{"formula": "cubic Ge6 Hf4 Ru7", "sg": "Im-3m, cubic", "xc": "r²SCAN", "formation energy [eV/atom]": -0.65}
{"formula": "hexagonal Au1 C2 S1 V4", "sg": "P-6m2, hexagonal", "xc": "r²SCAN", "formation energy [eV/atom]": -0.64}
{"formula": "orthorhombic In4 La1 Rh2 Sr1", "sg": "Amm2, orthorhombic", "xc": "r²SCAN", "formation energy [eV/atom]": -0.69}
{"formula": "rhombohedral Bi6 Ge1 Te10", "sg": "R-3m, rhombohedral", "experiment": "formation enthalpy -312.8 kJ/mol (powder, 298 K, EMF of concentration cells)", "xc": "r2SCAN+rVV10", "formation energy [eV/atom]": -0.24}
{"formula": "hexagonal Se2 Sn1 Ti1", "sg": "P-6m2, hexagonal", "xc": "r²SCAN", "formation energy [eV/atom]": -0.89}
{"formula": "orthorhombic Ag3 Au8 Sr3", "sg": "Immm, orthorhombic", "xc": "r²SCAN", "formation energy [eV/atom]": -0.52}
{"formula": "orthorhombic Cs2 Sb2 Ti1", "sg": "Ibam, orthorhombic", "xc": "r2SCAN+rVV10", "formation energy [eV/atom]": -0.61}
{"formula": "tetragonal Au1 Pt6 V1", "sg": "P4/mmm, tetragonal", "xc": "r²SCAN", "formation energy [eV/atom]": -0.29}
{"formula": "CaLa2Y", "sg": "R3m", "xc": "r²SCAN", "formation energy [eV/atom]": 0.03}
{"formula": "hexagonal As3 Ca5 H1", "sg": "P6_3/mcm, hexagonal", "xc": "r²SCAN", "formation energy [eV/atom]": -1.29}
{"formula": "monoclinic Fe1 Ir3 Ru1", "sg": "C2/m, monoclinic", "xc": "r²SCAN", "formation energy [eV/atom]": -0.05}
{"formula": "cubic Br6 Na1 Rb2 V1", "sg": "Fm-3m, cubic", "xc": "r2SCAN+U+rVV10", "formation energy [eV/atom]": -1.59}
{"formula": "rhombohedral Bi3 S8 Tl3 U1", "sg": "R-3m, rhombohedral", "xc": "r2SCAN+rVV10", "formation energy [eV/atom]": -0.74}
{"formula": "orthorhombic Fe1 Rb3 S3", "sg": "Cmce, orthorhombic", "xc": "r2SCAN+rVV10", "formation energy [eV/atom]": -1.19}
{"formula": "Sr4As2Te", "sg": "Fd-3m", "xc": "r2SCAN+rVV10", "formation energy [eV/atom]": -1.45}
{"formula": "L11 PdPt", "sg": "R-3m", "xc": "r²SCAN", "formation energy [eV/atom]": -0.04}
{"formula": "tetragonal Mg1 P1 Ru1", "sg": "P4/nmm, tetragonal", "xc": "r²SCAN", "formation energy [eV/atom]": -0.64}
{"formula": "monoclinic C7H8FNO2S", "sg": "P2_1/c, monoclinic", "xc": "r2SCAN+rVV10", "formation energy [eV/atom]": -0.34}
{"formula": "Co2F5", "sg": "P-1", "xc": "r2SCAN+U", "formation energy [eV/atom]": -2.20}
{"formula": "tetragonal Ba1 Cu2 La1 O5", "sg": "P4/mmm, tetragonal", "xc": "r²SCAN", "formation energy [eV/atom]": -2.08}
{"formula": "monoclinic P4 Pa1 Sr2 Tb1", "sg": "P2/m, monoclinic", "xc": "r2SCAN+rVV10", "formation energy [eV/atom]": -1.54}
{"formula": "Cu2PtAl", "sg": "I-4m2", "xc": "r²SCAN", "formation energy [eV/atom]": -0.51}
{"formula": "rhombohedral Ni5 Y2 Zn12", "sg": "R-3m, rhombohedral", "xc": "r²SCAN", "formation energy [eV/atom]": -0.32}
{"formula": "triclinic C16H15NO5S", "sg": "P-1, triclinic", "xc": "r2SCAN+rVV10", "formation energy [eV/atom]": -0.25}